Simulation summary

Crystal & Symmetry & Case & Method & Remark & Cell volume per atom [Å3/atom] & observed \\
\hline
Cs2PdClBr3 & Amm2, No. 38 & - & BLYP & - & 45.4 & - \\
Na2PbI4 & Cmmm, No. 65 & (001) in-plane biaxial strain of -1.2% & PBEsol & - & 37.0 & - \\
AsTeF & P63mc, No. 186 & - & PBEsol & - & 21.4 & - \\
alpha-oxygen (O) & - & under 3 GPa & HSE06+D3(BJ) & - & 13.8 & - \\
V2Mn3 & I4/mmm & - & r2SCAN & doubtful: a missing or small moment may come from starting with too little spin, or none & 11.4 & - \\
SrCaRhGa & R3m, No. 160 & - & PBEsol & - & 29.6 & - \\
MgZn3O4 & R-3m, No. 166 & - & PBEsol & - & 9.6 & - \\
aluminum antimonide & P42/mnm, No. 136 & -1% uniaxial deformation along [110] & LDA & - & 29.8 & unstrained AlSb (F-43m): volume = 28.86 Å³/atom (diffraction) \\